KAs4O6Br [P6/mmm]; DFT-r2SCAN; frequency of the lowest Γ-point optical mode (negative values denote imaginary frequencies): 33.54 cm-1; average κL at 300 K: 3.189 W/m-K; κL (⊥ c, 300 K): 4.552 W/m-K; lattice contribution to the c-axis thermal conductivity at 300 K: 0.462 W/m-K; lattice thermal conductivity (κxx + κyy + κzz)/3 at 300 K with one isotope per element: 3.191 W/m-K
Mo2PtTi [P4_2/mmc, tetragonal]; DFT-HSE06; near-Fermi-level density of states (DOS, window half-width ≈ 0.2 eV): 1.055 states/eV per atom
Li2PbRaSe4 [I-42m, tetragonal]; rVV10; enthalpy of formation: -1.0 eV atom⁻¹
AuClIRb [R3m, rhombohedral]; SevenNet-0 (machine-learned potential); enthalpy of formation: -1.1 eV atom⁻¹
CuPd [P3m1, trigonal]; DFT-r2SCAN; cell volume per atom: 13 A^3/atom; vs measured: CuPd (Pm-3m): volume = 13.34 Å³/atom (diffraction)
RbAgH2Cl4 [I222], on the lattice of RbAgH2Br4; DFT-PBEsol; calculated smallest valence-to-conduction band gap at the same k-point: 3.253 eV
MnNaSb [P4/nmm, tetragonal], -1.5% [100] uniaxial strain; DFT-r2SCAN; total magnetic moment per atom: 0.0 μB/atom
Br2Cl2PbSr [P-4m2, tetragonal]; AM05; enthalpy of formation: -1.7 eV atom⁻¹
S2Se4W2Zr [C2, monoclinic]; rev-vdW-DF2; near-Fermi-level density of states (DOS, window half-width ≈ 0.2 eV): 0.682 states/eV per atom
AsPSe4Y6 [C2/m, monoclinic]; N12; cell volume per atom: 23 A^3/atom
Cd2P2O7 (cadmium diphosphate) [C2/m, monoclinic]; GW (G0W0 from HSE06); calculated smallest valence-to-conduction band gap at the same k-point: 6.776 eV
Al2GaZr [I4/mmm, tetragonal]; DFT-HSE06; cell volume per atom: 17 A^3/atom